DFT results

r2SCAN meta-GGA run on TaIr2Cu in I4/mmm, no. 139 finished: atomic volume = 14.4 Å^3/atom
r2SCAN meta-GGA run on AuIn2SbTe2 in I-4m2, no. 119 finished: atomic volume = 34.1 Å^3/atom
PET-OMAD-S (machine-learned potential) run on quartz (silica) in P3221, no. 154 finished: atomic volume = 12.9 Å^3/atom [expt.: volume 12.56 Å³/atom (diffraction)]
DFT (PBEsol) run on Pt2NiIn in P4/mmm, no. 123 finished: bulk modulus K = 210 GPa
WC run on wurtzite boron nitride, +2.25% shear deformation between [1-100] and [11-20] finished: calculated Eg (direct) = 8.040 eV [expt.: BN (hexagonal (h-BN), P63/mmc): smallest direct gap 6.45 eV (film, doped, 300 K, photocurrent excitation spectroscopy)]
HSE06+BSE run on AlB2N3 in I-4m2, no. 119 finished: EB of the lowest-lying direct exciton = 0.335 eV, index of refraction at 589 nm (excitons included) = 2.184
HSE06 hybrid DFT run on LiCuSc2Se4 in I-42m, no. 121 finished: atomic volume = 25.4 Å^3/atom
PET-MAD-S 1.6 (machine-learned potential) run on In2Ga2PAs3 in P3m1, no. 156, at 6 GPa (remark: without LO-TO splitting) finished: ω_max(Γ) = 356 cm⁻¹
rMS-RPBEl run on BaGeAs2O8 in C2/m, -1% biaxial strain in the (001) plane finished: atomic volume = 14.7 Å^3/atom
r2SCAN meta-GGA run on K2Li2ZrSe4 in C2/m, no. 12 (remark: without LO-TO splitting) finished: ω_max(Γ) = 422 cm⁻¹
r2SCAN meta-GGA run on BaSr2Pd6Sn3 in C2/m, no. 12 finished: E_f = -0.73 eV atom⁻¹
PET-OMat-S (machine-learned potential) run on Ag10InSn in C2/m, no. 12, biaxially strained by +1.5% in the (001) plane finished: atomic volume = 18.8 Å^3/atom
SevenNet-0 (machine-learned potential) run on Sc3CoIrSn in I4/mmm, no. 139 finished: GH = 28.49 GPa, modulus of elasticity (Hill average) = 78.55 GPa, highest Γ-point phonon frequency of the simulation cell = 223.5 cm⁻¹, mixing enthalpy with respect to P4/mmm Sc3Ir2Sn and P4/mmm Sc3Co2Sn = -5.512 meV atom⁻¹, ν (Hill average) = 0.378, longitudinal wave velocity of the polycrystalline aggregate = 4.403 km s⁻¹
r2SCAN meta-GGA run on MgZr2Rh in P4mm, no. 99, at 4.5 GPa finished: atomic volume = 18.8 Å^3/atom
r2SCAN meta-GGA run on LuCoPO in P4/nmm, no. 129, biaxially strained by -1.5% in the (001) plane finished: electronic density of states near the Fermi level (within about 0.2 eV) = 0.232 states/eV per atom, spin polarization near the Fermi level = 38.75 %, largest local spin magnetic moment μ_spin = 0.503 μ_B, E_strained − E_unstrained = 5.303 meV atom⁻¹, average in-plane stress (tensile positive) = -4.162 GPa
HSE06 hybrid DFT run on A15 Nb3Te finished: E_f = -0.32 eV atom⁻¹
DFT (PBEsol) run on Nowotny–Juza lithium zinc arsenide, at 3 GPa finished: calculated Eg (direct) = 0.906 eV [expt.: LiZnAs (F-43m) at ambient pressure: band gap 1.51 eV]
mBEEF run on Al5P2AsN2 in I-4m2, no. 119 finished: harmonic mean of the directional hole effective masses = 0.475 m₀
r2SCAN meta-GGA run on Cd2HgMgTe4 in Pmm2 finished: atomic volume = 34.9 Å^3/atom
rVV10 run on NbOClBr2 in C2, no. 5 finished: min. optical phonon freq. at Γ (imag. as negative) = 39.32 cm⁻¹
DFT (PBEsol) run on RbKLi2Se2 in P4mm, no. 99 finished: elastic constant C13 = 16.54 GPa, elastic constant C33 = 35.01 GPa, elastic constant C44 = 11.98 GPa, ν (Hill average) = 0.249, longitudinal wave velocity of the polycrystalline aggregate = 3.664 km s⁻¹, polycrystalline transverse sound velocity = 2.118 km s⁻¹
HSE06 hybrid DFT run on L12 NbRu3 in Pm-3m, -1.6% biaxial strain in the (111) plane finished: min. optical phonon freq. at Γ (imag. as negative) = 138.9 cm⁻¹
DFT (PBEsol) run on SnSi6C in P3m1, at 15 GPa finished: electronic density of states near the Fermi level (within about 0.2 eV) = 0.260 states/eV per atom
PBEsol+DMFT run on Mg2VI6 in P-31m, no. 162 finished: largest long-lived d-shell local moment in the paramagnetic state = 3.014 μ_B, largest instantaneous d-shell magnetic moment = 3.102 μ_B